Computed values

Ga$_{3}$Ni$_{2}$Ru (P4/mmm) by MACE-MPA-0 (machine-learned potential) → volume 13.0 Å³ per atom
Pb$_{4}$SSe$_{2}$Te (P4/mmm) by r2SCAN → volume 30.2 Å³ per atom
GaIn$_{2}$Mg$_{6}$ (P$\bar{6}$2m) by PBEsol → volume 21.5 Å³ per atom
rock-salt YTe (Fm-3m) by r²SCAN+SOC → volume 29.3 Å³ per atom [experiment: volume = 28.30 Å³/atom (diffraction)]